Within GGA-PBE, the gadolinium manganese chloride GdMnCl in P6$_3$/mmc is found to have a formation energy of -1.1 eV per atom.

ErPdSb in P63mc was studied in r²SCAN+rVV10, where its volume equals 22 Å³ per atom.

Hf6Ir7Al16 in Fm-3m was studied in r2SCAN meta-GGA, where its density equals 10.33 g/cm³, its energy above competing phases equals 0 meV/atom, its cohesive energy equals 5.92 eV/atom and its states at Fermi level equals 0.52 per eV per atom.

Within TASK, the barium aluminum oxide BaAl$_2$O$_4$ in P6$_3$22 is found to have a computed band gap of 6.5 eV. Experiment gives BaAl2O4 (P63) an optical gap of 6.5 eV (roughly, at 10 K, by ultraviolet excitation spectroscopy, on a powder).